We ran GGA-PBEsol on the (11-20) facet of CuNiSeTe in R3m, rhombohedral (3.7 Å slab) and found that its work function is 4.67 eV. When the (111) facet of L12-ordered Fe3Pt (6.5 Å slab) is calculated with GGA-PBE, the work function is 4.82 eV. We ran GGA-PBE on the (001) facet of CrB-type CaSi in Cmcm, orthorhombic (7.7 Å slab) and found that its work function is 3.08 eV. When a freestanding sheet of Ni2SbPS6 in P31m, trigonal (1-layer slab) is calculated with HSE (remark: doubtful), the work function is 6.25 eV. When a freestanding sheet of ordered NbS0.5Te1.5 is calculated with GGA-PBEsol (remark: doubtful), the work function is 5.14 eV. When a (001) thin film of RhCo (thickness ≈ 8 Å, indexed as {10-11} in the underlying hexagonal cell, Ni substituted for the outermost Co) is calculated with GGA-PBE, the work function is 4.82 eV. When the (010) facet of MgFeF4 in Cmmm, orthorhombic (13.7 Å slab) is calculated with GGA-PBEsol, the work function is 4.60 eV. When the (010) facet of PtNiSi2 in Pmc2_1, orthorhombic (17.6 Å slab) is calculated with GGA-PBEsol, the work function is 4.62 eV. We ran GGA-PBEsol on a neutral selenium vacancy in a sheet of NbSe2 (36-site supercell) and found that its work function is 5.08 eV. We ran GGA-PBE on a sheet of Ge4H (with Br for the outermost H) and found that its work function is 5.45 eV. When a (001) film of InP (about 14 Å thick, with Ga for the outermost In) is calculated with GGA-PBE, the work function is 4.98 eV. We ran DFT-LDA on the (001) facet of TiAl in C2/m, monoclinic (13.0 Å slab) and found that its work function is 3.90 eV. We ran r2SCAN+D3(BJ)-ATM on the (100) facet of ThGe2 in Cmmm, orthorhombic (4.0 Å slab) and found that its work function is 4.86 eV. We ran GGA-PBEsol on the (001) facet of Mg in Fm-3m, cubic (20.3 Å slab) and found that its work function is 3.70 eV. In the lab, Mg (P63/mmc) shows a work function of 3.6 eV (value at 0 K). We ran PBE+D3(BJ) on a freestanding sheet of VSnS2Se2 in Pm, monoclinic (1-layer slab) (remark: doubtful) and found that its work function is 5.49 eV. When a (110) film of NiAl (about 8 Å thick, with Ga for the outermost Al) is calculated with GGA-PBEsol, the work function is 4.85 eV. We ran DFT-LDA on the (001) surface of PdSe2 in Pa-3 (9.5 Å film) and found that its work function is 5.02 eV. In experiments on PdSe2 (puckered pentagonal layered, Pbca), the work function is 4.88 eV (film, 20 layers, Kelvin probe force microscopy). We ran WC on the (11-20) facet of CoRhAl4 in R-3m, rhombohedral (8.1 Å slab) and found that its work function is 4.51 eV. When the (311) facet of face-centered cubic Au (6.2 Å slab) is calculated with GGA-PBEsol, the work function is 5.22 eV. Experiment gives Au (Fm-3m) a work function of 5.1 eV (approximate value). We ran r²SCAN on the (110) facet of Ni3Zn2Ga in P4/mmm, tetragonal (3.9 Å slab) and found that its work function is 4.55 eV. When the (0001) facet of ReFe3 in P6_3/mmc, hexagonal (6.1 Å slab) is calculated with GGA-PBE (remark: doubtful), the work function is 5.18 eV. When the (100) facet of TiSi in Cmmm, orthorhombic (7.2 Å slab) is calculated with DFT-LDA, the work function is 3.82 eV. We ran GGA-PBE on the (100) facet of LiAl3 in I4/mmm, tetragonal (12.1 Å slab) and found that its work function is 4.08 eV. We ran GGA-PBE on the (110) facet of NbW2Si6 in C2/m, monoclinic (8.6 Å slab) and found that its work function is 4.72 eV.